Formula & Space group & Case & Functional & Remark & Result & lab value \\
\hline
InSbSnS & No. 160 & Hg atom occupying an In lattice site (Hg$_{\mathrm{In}}$), 1/8 substitution & r2SCAN+SOC & doubtful: it includes the strain energy of another functional's geometry & substitution energy 0.90 eV & - \\
BaLaAu2Sn2 & P-3m1 & (11-20) surface, 7.2 Å film & PET-OMat-S (machine-learned potential) & - & surface energy 0.70 J/m2 & - \\
Mg4PdAl & - & (100) film, about 10 Å thick, with In for the outermost Mg & MS-B86bl & - & work function 3.93 eV & - \\
Hf5SnSb2 & I4/mcm & - & SevenNet-l3i5 (machine-learned potential) & - & shear modulus (Hill average) 34.17 GPa; Young's modulus (Hill average) 93.66 GPa; elastic constant C11 176.8 GPa; elastic constant C12 115.8 GPa; elastic constant C13 83.35 GPa; elastic constant C33 172.3 GPa & - \\
SrMgPt2Si2 & P-3m1 & neutral Si vacancy, 54-atom cell & OFR2 & - & density of states within about 0.4 eV of the Fermi level 0.389 states/eV per atom & - \\
SrPd$_{12}$ & No. 71 & - & hybrid DFT (HSE06) & - & density of states within about 0.4 eV of the Fermi level 0.906 states/eV per atom & - \\
SrLa$_{2}$ & No. 139 & - & DFT (PBEsol) & - & elastic constant C13 15.29 GPa; elastic constant C33 37.48 GPa; elastic constant C44 16.44 GPa; Poisson's ratio (Hill average) 0.242; longitudinal speed of sound in a polycrystal 2.719 km/s; transverse speed of sound in a polycrystal 1.586 km/s & - \\
Ca3Mg4 & P63/m & (0001) surface, 5.4 Å film & DFT (LDA) & doubtful & density of states within about 0.2 eV of the Fermi level 1.092 states/eV per atom & - \\
CsCdTlCl$_{6}$ & No. 149 & neutral Cl vacancy (V$_{\mathrm{Cl}}$), 27-atom host supercell & DD-r2SCANH & - & calculated gap between filled and empty levels 2.723 eV; net spin moment of the cell 1 μB; largest spin moment on one atom 0.335 μB & - \\
Fe$_{7}$GaN$_{2}$ & No. 225 & S atom occupying a N lattice site (S$_{\mathrm{N}}$), 1/8 substitution & MACE-MPA-0 (machine-learned potential) & - & substitution energy 1.56 eV & - \\
perovskite LuGaO$_{3}$ & - & (100) surface plane, 5.5 Å thick film & r2SCAN+D4 & - & electron affinity 3.06 eV & - \\
A-La$_{2}$O$_{3}$ & - & - & hybrid DFT (HSE06) & - & volume 16.3 Å³/atom & La2O3 (Ia-3): volume 18.62 Å³/atom (diffraction) \\
Ca$_{4}$Hf$_{4}$O$_{11}$ & No. 6 & Nb atom occupying a Hf lattice site (Nb$_{\mathrm{Hf}}$) (6-fold site), 1/8 substitution & hybrid DFT (HSE06) & doubtful: two programs disagree under PBEsol & substitution energy 3.14 eV & - \\
V3Mo8 & C2/m & (100) surface, 9.4 Å film & BEEF-vdW & - & work function 4.50 eV & - \\
K$_{2}$LiGaAs$_{2}$ & No. 64 & Pb atom occupying a Ga lattice site (Pb$_{\mathrm{Ga}}$), 1/4 substitution & DFT (PBEsol) & doubtful: the moment doesn't fit the electron count, so bands are partly filled on this k-mesh & net spin moment of the cell 0.567 μB; largest spin moment on one atom 0.056 μB & - \\
TlSe-type In$_{0.5}$Ga$_{0.5}$Te & - & vanadium atom occupying a Ga lattice site, 1/8 substitution & DFT (r2SCAN) & - & lattice constant a 8.551 Å; lattice constant c 6.780 Å; mean distance from the doped site to its 4 nearest neighbours 2.656 Å; change in volume per atom 0.082 % & - \\